Q: What does HSE06+D3(BJ) give for rhombohedral Sb2Te3 in R-3m?
A: The calculated widest gap in the density of states around E_F is 0.358 eV and the calculated energy of the lowest unoccupied state relative to the highest occupied state is 0.358 eV.
When it is measured, the band gap is 0.3 eV (300 K).

Q: What does PET-OMat-S+D3(BJ) (machine-learned potential) give for monoclinic Hf2ZrS4Se2 in Cm?
A: The arithmetic mean of the Voigt and Reuss shear moduli is 26.27 GPa, the Young's modulus (Voigt–Reuss–Hill average) is 63.97 GPa and the VRH Poisson's ratio is 0.218.

Task: estimate the BEEF-vdW result for a K substitutional on Ba (K_Ba) in trigonal Ba3Ga3Si2NbO14 in P321 (1 of 6 replaced).
Answer: total spin moment per cell 0.999 μ_B and highest spin magnetic moment among all atomic sites 0.364 μ_B

Task: estimate the DFT (PBEsol) result for monoclinic Ru2RhCo4 in Cm.
Answer: density of states within about 0.4 eV of the Fermi energy 1.342 states/eV per atom, spin polarization P close to the Fermi level -21.25 % and highest spin magnetic moment among all atomic sites 1.615 μ_B

Task: estimate the HSE06 hybrid DFT result for a neutral Al-site vacancy (V_Al) (site 1 of 2) in triclinic Ga4Al2PAs5 in P1 (periodic cell with 24 atoms).
Answer: calculated widest gap in the density of states around E_F 1.355 eV and calculated energy of the lowest unoccupied state relative to the highest occupied state 0.000 eV

Q: What does LDA+SOC give for orthorhombic Hf2N(001) surface in Pnnm (d_slab = 6.4 Å)?
A: The electron work function is 3.6 eV.

Q: What does DFT (PBEsol) give for an In substitutional on Ge (In_Ge) in tetragonal Ni5GeSi in P4/mmm (1 of 4 replaced)?
A: The substitution energy is 1.1 eV.

Task: estimate the r²SCAN+D4 result for rhombohedral Cd2Zn2S3Se(11-20) surface in R3m (d_slab = 10.0 Å).
Answer: ionization potential 6.1 eV

Q: What does DFT (PBEsol) give for a Hf substitutional on Sc (Hf_Sc) in rhombohedral SrMgSc2Au4 in R-3m (1 of 8 replaced)?
A: The density of states within about 0.4 eV of the Fermi energy is 0.611 states/eV per atom.

Task: estimate the DFT (PBEsol) result for a Co substitutional on Si (Co_Si) (next to 2 Si and 6 Zr) in monoclinic ZrSi2 in C2/c (1 of 20 replaced).
Answer: density of states within about 0.4 eV of the Fermi energy 0.366 states/eV per atom, spin polarization P close to the Fermi level -7.96 %, total spin moment per cell 0.468 μ_B and highest spin magnetic moment among all atomic sites 0.415 μ_B

Task: estimate the PBEsol+D3(BJ) result for monoclinic Ag2CO3.
Answer: calculated widest gap in the density of states around E_F 0.433 eV and calculated energy of the lowest unoccupied state relative to the highest occupied state 0.433 eV
In the lab, it shows a band gap of 2.36 eV (monoclinic, powder, UV-vis diffuse reflectance).

Task: estimate the rVV10 result for a sheet of InGa5Se5S in Cm (2 layers) (remark: doubtful).
Answer: CBM depth below vacuum 4.5 eV

Q: What does HSE06+D3(BJ) give for VSn3SSe7 in Pm?
A: The net magnetization is 0.1 μB per atom.

Task: estimate the r2SCAN meta-GGA result for a Be substitutional on Si (Be_Si) in trigonal Co2AlSi2 in P-3m1 (dopant: Be, 25%).
Answer: cell length a 3.880 Å, c-axis length 4.548 Å, average distance from the dopant site to its 11 nearest neighbors 2.501 Å and relative change in volume per atom -1.464 %

Q: What does MACE-MPA-0 (machine-learned potential) give for cubic Cs2KRhCl6 in Fm-3m?
A: The polycrystalline P-wave velocity is 2.870 km s⁻¹, the polycrystalline transverse sound velocity is 1.614 km s⁻¹ and the elastic-constant Debye temperature T_D is 168.8 K.

Q: What does HSE06 hybrid DFT give for a neutral B interstitial in Zr3InC in Pm-3m (40-atom cell, from the pure elements) (remark: doubtful: it includes the strain energy of another functional's geometry)?
A: The E_f is 0.2 eV.

Q: What does DFT (PBEsol) give for TaW2Mo2 in R-3m?
A: The lowest optical phonon frequency at Γ (imaginary shown as negative) is 164.8 cm⁻¹.

Task: estimate the r2SCAN meta-GGA result for neutral In on the Te site (In_Te) (site 4 of 6) in a sheet of BiIn2SbTe6 (20-atom supercell, referenced to the pure elements).
Answer: E_f 1.6 eV

Q: What does DFT (PBEsol) give for a W substitutional on Ru (W_Ru) in hexagonal RuB in P-6m2 (1 of 18 replaced)?
A: The density of states within about 0.4 eV of the Fermi energy is 0.334 states/eV per atom.

Q: What does r2SCAN meta-GGA give for a Zr substitutional on Sc (Zr_Sc) in tetragonal ScRhAu2 in I4/mmm (1 of 9 replaced)?
A: The density of states within about 0.4 eV of the Fermi energy is 0.381 states/eV per atom.

Task: estimate the DFT-LDA result for orthorhombic CdHgOSe(100) surface in Pca21 (d_slab = 6.7 Å) (remark: doubtful: it includes the strain energy of another functional's geometry).
Answer: E_surf 0.4 J/m2

Q: What does DFT-LDA give for the (100) surface of Rh2CoSb in I4/mmm (3.9 Å film)?
A: The calculated energy gap is 0.0 eV.

Task: estimate the SOGGA result for tetragonal NiTaO4(110) surface in I41md (d_slab = 9.3 Å).
Answer: ionization potential 7.2 eV

Task: estimate the HSE06 hybrid DFT result for tetragonal Cd7S5Se2 in I-4m2.
Answer: calculated widest gap in the density of states around E_F 1.836 eV and calculated energy of the lowest unoccupied state relative to the highest occupied state 1.836 eV